First-principles data

Zr$_3$Rh$_2$AuAl$_3$ in P$\bar{6}$2m, Au$_{\mathrm{Zr}}^{0}$ defect, calculated in a cell of 27 atoms by HSE06 -> density of states within about 0.4 eV of the Fermi level 0.358 states/eV per atom
MgPbF$_6$ in R$\bar{3}$, In$_{\mathrm{Pb}}$ defect, on 1 of 4 sublattice sites by LDA (remark: doubtful: it includes the strain energy of another functional's geometry) -> substitution energy 0.37 eV
CrAu12Ag3 in P4/mmm, neutral Ag vacancy (site 2 of 2), 32-atom cell by PBEsol -> density of states within about 0.4 eV of the Fermi level 0.384 states/eV per atom, spin polarisation near the Fermi level 13.52 %, net spin moment of the cell 8.593 μB, largest spin moment on one atom 3.768 μB
Zr$_3$Rh$_2$PdAl$_3$ in P$\bar{6}$2m by WC -> density of states within about 0.4 eV of the Fermi level 0.517 states/eV per atom
Rh5PtAl6 in C2/m, Cd substituting for Al (next to 6 Al, 2 Pt and 6 Rh), 1 in 18 by r2SCAN -> density of states within about 0.4 eV of the Fermi level 0.319 states/eV per atom
WMoSSe$_3$, ultrathin sheet by HSE06 (remark: doubtful) -> ionization energy 5.91 eV
BaLaTe$_2$ in R$\bar{3}$m by PBEsol (remark: doubtful) -> density of states within about 0.4 eV of the Fermi level 0.478 states/eV per atom
VCrRu$_2$ in P4/mmm by r2SCAN -> magnetic moment 0.75 μB per atom
Y$_5$AgZn$_2$ in Fmmm by PBEsol -> density of states within about 0.4 eV of the Fermi level 1.146 states/eV per atom
Ga$_3$Al$_5$P$_2$As$_6$ in R3m, In$_{\mathrm{Al}}$ defect (site 4 of 5), on 1 of 15 sublattice sites by PBEsol -> calculated widest gap near the Fermi level 1.027 eV, calculated gap between filled and empty levels 1.027 eV
YCd$_2$BiO$_6$ in R3, V$_{\mathrm{Cd}}^{0}$ defect (site 2 of 2), supercell size: 30 atoms, reference: pure elements by PBEsol -> formation energy 5.52 eV
BeZnSe2 in Pmc21, (010) surface, 19.8 Å film by TASK -> calculated band gap 3.84 eV
MgHf$_2$Ni$_2$ in P4/mbm, (100) surface plane, 3.6 Å thick film by r2SCAN -> mean distance to the nearest neighbour 2.498 Å, distance between the film's outermost nuclei 2.307 Å, shortest distance between two atoms 2.467 Å
Au$_3$Ag$_2$In in Pmmn, (100) surface plane, 4.8 Å thick film by HSE06 (remark: doubtful: it includes the strain energy of another functional's geometry) -> surface energy 0.69 J/m²
TmNiSb in F$\bar{4}$3m by HSE06 -> magnetic moment 0.65 μB per atom
Zr2Co3Si4 in P21/c, Nb substituting for Zr, 1 in 8 by MACE-MPA-0 (machine-learned potential) -> substitution energy 0.70 eV
CaFeSn$_3$ in I4mm, V$_{\mathrm{Sn}}^{0}$ defect (2-fold site), calculated in a cell of 25 atoms by PBEsol -> density of states within about 0.4 eV of the Fermi level 0.723 states/eV per atom, spin polarisation near the Fermi level -32.23 %, net spin moment of the cell 7.83 μB, largest spin moment on one atom 2.015 μB
ZrRhNiIn in F$\bar{4}$3m, Ga$_{\mathrm{In}}$ defect, on 1 of 8 sublattice sites by PBEsol -> substitution energy -0.38 eV
Ba$_2$Sr$_2$PbTe$_5$ in Amm2 by HSE12s (remark: doubtful: it includes the strain energy of another functional's geometry) -> energy of mixing from Sr4PbTe5 and Ba4PbTe5 in the I4/mmm structure 14.68 meV/atom
KBa$_4$Bi$_3$O in Fmmm, Eu$_{\mathrm{Ba}}$ defect, on 1 of 16 sublattice sites by MACE-MPA-0 (machine-learned potential) -> substitution energy 0.11 eV
YRu$_3$AlSn in P$\bar{6}$m2, Cd$_{\mathrm{Al}}$ defect, on 1 of 6 sublattice sites by PET-OMAD-S (machine-learned potential) -> substitution energy 2.00 eV
antiperovskite rubidium auride oxide in Pm$\bar{3}$m, Cd$_{\mathrm{Au}}$ defect, on 1 of 7 sublattice sites by r2SCAN -> calculated gap between filled and empty levels 0.000 eV
Zr$_3$PdCu$_2$Al$_3$ in P31m, Cu$_{\mathrm{Al}}^{0}$ defect, calculated in a cell of 27 atoms by PBEsol -> density of states within about 0.4 eV of the Fermi level 0.677 states/eV per atom
AGSe (AgGaSe$_2$) in C2/m by PBEsol -> volume 19.6 Å³ per atom; vs observed: AgGaSe2 (I-42d): volume 24.26 Å³/atom (diffraction)